Benchmark for C3H6N7NaO2 (C2/c)

Volume. Calculations give 9.89 Å³/atom with r2SCAN+rVV10. Measurements give 10.37 Å³/atom (150 K, diffraction).